DFT results

DFT (PBEsol) gives Zr4SnGe in Imma a volume of 20.9 Å³ per atom.

DFT-LDA predicts that Mg2FeH6 in Fm-3m (pressure: 10 GPa) has a volume of 6.3 Å³ per atom. As measured, Mg2FeH6 (Fm-3m) at ambient pressure has a volume of 7.38 Å³/atom (diffraction).